Formula, Symmetry, System, lab value, Functional, Remark, Result
monoclinic LaCuO3, P21/c, -, -, HISS, -, computed Eg (direct) 3.443 eV; hole conductivity effective mass (directional harmonic mean) 1.930 mₑ
orthorhombic titanium orthosilicate (TiSiO4), Cmmm, -, -, HSE, -, computed Eg (direct) 2.656 eV
NaLi2LaP2, P-3m1, -, -, r2SCAN+SOC, -, computed Eg (direct) 1.454 eV
rhombohedral NaLuPo2, R-3m, -, -, PBEsol+D3, -, computed Eg (direct) 1.372 eV
orthorhombic HgZn4S3Se2, Imm2, -, -, HISS, -, computed Eg (direct) 2.423 eV; hole conductivity effective mass (directional harmonic mean) 0.393 mₑ
orthorhombic ordered Hg0.5Zn0.5S, Pmn21, "(110) facet, 10.6 Å thick", -, LDA, -, computed Eg (direct) 0.814 eV
cubic magnesium peroxide, -, "(110) facet, 3.4 Å thick", "MgO2 (Pa-3): optical gap = 4.41 eV (nanostructure, UV-Vis absorption)", HSE, -, computed Eg (direct) 5.094 eV
tetragonal CaNiAsN, P4/nmm, "(100) facet, 3.7 Å thick", -, HSE, -, computed Eg (direct) 0.580 eV
monoclinic barium metatantalate (BaTa2O6), C2/m, "(010) facet, 7.8 Å thick", "bulk BaTa2O6 (tetragonal, P4/mbm): band gap = 3.8 eV", HSE, -, computed Eg (direct) 5.288 eV
orthorhombic Na2PtS2, Cmc21, "(100) facet, 5.3 Å thick", -, HISS, "doubtful: the k-mesh, or the interpolation on it, may be too coarse", computed Eg (direct) 0.271 eV
monoclinic KO3I, P21/m, "(010) facet, 6.4 Å thick", "bulk KO3I (P1): optical gap = 4.02 eV (single crystal, 298 K, optical absorption edge)", HSE06@PBE, -, computed Eg (direct) 5.665 eV
triclinic FrSnTe3, P-1, -, -, HSEsol, -, computed Eg (direct) 1.615 eV
cubic thallium chloride (TlCl), Fm-3m, "(001) facet, 12.7 Å thick", bulk TlCl (Pm-3m): smallest direct gap = 3.42 eV, HSE, -, computed Eg (direct) 3.927 eV
tetragonal BaAgSF, P4/nmm, -, -, HISS, -, computed Eg (direct) 2.983 eV
MgCd4S2Te3, R3m, -, -, GGA-PBEsol, doubtful: the gap is so narrow that the bands may be crossed or inverted, computed Eg (direct) 0.069 eV
InGaP2, Pmc21, -, "Ga0.5In0.5P (alloy, F-43m): band gap = 1.9 eV (298 K, direct, random alloy (disordered Ga/In))", HSE12s, -, computed Eg (direct) 1.886 eV